Cs5SiAs3 (Pnma): theory against experiment

Volume. In the lab it is 38.42 Å³/atom (diffraction). Calculations give 37.83 Å³/atom with r2SCAN+rVV10.